hybrid DFT (HSE06) run on Tl2GeClBr5 (I4mm, tetragonal) finished: effective mass of electrons = 0.39 m0
WC run on Ag2SbOF5 (Imm2, orthorhombic) (remark: doubtful: it includes the strain energy of another functional's geometry) finished: formation energy from the elements = -1.50 eV per atom
DFT (r2SCAN) run on ZrB12 (Fm-3m), +2% biaxial strain in the (001) plane finished: density = 3.526 g/cm^3, mean nearest-neighbour (NN) spacing = 1.778 Å, minimum distance from Zr to its nearest neighbors = 2.733 Å, largest Zr–ligand distance in the first coordination shell = 2.799 Å, εzz (z normal to the (001) plane) = -0.956 %; vs lab value: unstrained ZrB12 (cubic, Fm-3m): density 3.63 g/cm³
r²SCAN+D3(BJ) run on Mo3TiS7Te (Pm, monoclinic) finished: density = 5.014 g/cm^3, mean nearest-neighbour (NN) spacing = 2.426 Å, a-axis length = 5.646 Å, cell parameter along the b axis = 3.247 Å, c-axis length = 12.42 Å, angle between the a and c axes of the conventional cell = 90.10 deg
PBEsol+SOC run on CoGe (P6/mmm) finished: electronic DOS in a window of about ±0.2 eV centered on the Fermi energy = 0.465 states/eV per atom
PBEsol+DMFT run on Co2NiAl3 (P3m1) finished: maximum dynamically screened moment of a d shell in the paramagnetic state = 1.188 μ_B, max. instantaneous d moment = 1.740 μ_B, mass enhancement m*/m = 2.387
HISS run on plutonium monosilicide (PuSi) (Pnma, orthorhombic) finished: net spin moment = 2.89 μ_B/atom; vs lab value: saturation moment per atom 0.165 μB (saturation magnetisation)
DFT (r2SCAN) run on Li2BeSnSe4 (I-4, tetragonal) (remark: doubtful) finished: effective mass of electrons = 0.37 m0
WC run on Co2NiCuAl4 (Amm2, orthorhombic) finished: calculated band gap = 0.00 eV
DFT (r2SCAN) run on Ta3Cu2Al4 (C2/m, monoclinic) finished: density = 9.470 g/cm^3, mean nearest-neighbour (NN) spacing = 2.530 Å, a-axis length = 9.376 Å, cell parameter along the b axis = 4.239 Å, c-axis length = 7.917 Å, angle between the a and c axes of the conventional cell = 119.9 deg
TASK run on InGaAl8As4P6 (Pm, monoclinic), (001) in-plane biaxial strain of -1.5% finished: calculated band gap = 2.12 eV
DFT (r2SCAN) run on Fe2RhCo2NiGa2 (P-4m2, tetragonal) finished: B0 = 191 GPa
rMS-RPBEl run on La2MoO6 (I-42m, tetragonal) finished: calculated direct band gap = 3.935 eV; vs lab value: band gap 3.65 eV (powder, absorption edge from reflection spectrum)
MACE-MPA-0 (machine-learned potential) run on CrCuPd6 (P4/mmm, tetragonal) (remark: not the ground state) finished: stiffness matrix element C44 = 88.91 GPa, Poisson's ratio (Hill) = 0.323, polycrystalline P-wave velocity = 4.646 km/s, polycrystalline shear wave velocity = 2.377 km/s, θD from the mean sound velocity = 322.2 K
GFN1-xTB (tight binding) run on Si2C3 (Imma, orthorhombic) finished: volume = 11.3 A^3/atom
TASK run on NaAg2AlF6 (Fm-3m), at 1.5 GPa finished: effective mass of electrons = 0.56 m0
sX-LDA run on LaLuCu2O6 (R32, rhombohedral), at 8 GPa finished: calculated band gap = 0.00 eV
HSEsol run on PuIn2 (Cmmm, orthorhombic), (100) in-plane biaxial strain of +0.75% (remark: not the ground state) finished: net spin moment = 0.00 μ_B/atom
DFT (r2SCAN) run on Au3Cu (Pmmn) finished: B0 = 152 GPa
DFT (r2SCAN) run on Nb3Mo2Cu2 (R3m, rhombohedral), at 1.5 GPa finished: a-axis length = 2.773 Å, c-axis length = 49.87 Å, density = 8.964 g/cm^3, mean nearest-neighbour (NN) spacing = 2.695 Å, minimum distance from Cu to its nearest neighbors = 2.506 Å, largest Cu–ligand distance in the first coordination shell = 2.773 Å
DFT (r2SCAN) run on LuIrAl (P-62m, hexagonal), (0001) in-plane biaxial strain of -1.2% finished: a-axis length = 6.843 Å, c-axis length = 4.037 Å, density = 11.99 g/cm^3, mean nearest-neighbour (NN) spacing = 2.691 Å, minimum distance from Ir to its nearest neighbors = 2.607 Å, largest Ir–ligand distance in the first coordination shell = 2.886 Å
DFT (PBEsol) run on FeBi2O6 (Pnnm, orthorhombic), at 5 GPa finished: calculated band gap = 0.00 eV
DFT (PBEsol) run on O3-sodium cobalt oxide, [1-100] axis strained uniaxially by +0.5% (remark: doubtful) finished: static relative permittivity = 11.1
DFT (r2SCAN) run on TaSiCSn (Pmm2, orthorhombic), fixed PbSiCSn cell (remark: doubtful) finished: electronic DOS in a window of about ±0.2 eV centered on the Fermi energy = 0.807 states/eV per atom
EAM (force field) run on TiW5Al2 (P-4m2, tetragonal) finished: min. optical phonon freq. at Γ (imag. as negative) = 110.2 cm⁻¹
r²SCAN+rVV10 run on SbScSeTe2 (R3m, rhombohedral), fixed SbGaSeTe2 cell finished: calculated direct band gap = 0.501 eV
DFT (PBEsol) run on Ir3Co (I4/mmm, tetragonal), uniaxial strain ∥ [001]: +2%, transverse dimensions constant finished: net spin moment = 0.33 μ_B/atom
DFT (PBEsol) run on Sn3Ge2Si7 (P3m1, trigonal), (11-20) in-plane biaxial strain of -1% finished: calculated band gap = 0.00 eV
DFT (PBEsol) run on Sn2Hg3Se2Te3 (Imm2, orthorhombic) finished: density = 8.594 g/cm^3, mean nearest-neighbour (NN) spacing = 2.917 Å, a-axis length = 4.218 Å, cell parameter along the b axis = 5.983 Å, c-axis length = 21.13 Å, mean distance d_avg of the 6 nearest atoms from the Hg site = 2.975 Å
LAK run on calcium metaborate (CaB2O4) (Cccm, orthorhombic) finished: effective mass of electrons = 1.06 m0
GLLB-SC run on Ge4SSeTe2 (C2/m, monoclinic) finished: calculated band gap = 0.54 eV
hybrid DFT (HSE06) run on CdGd3O (R-3m, rhombohedral), [0001] axis strained uniaxially by -3% finished: calculated band gap = 0.00 eV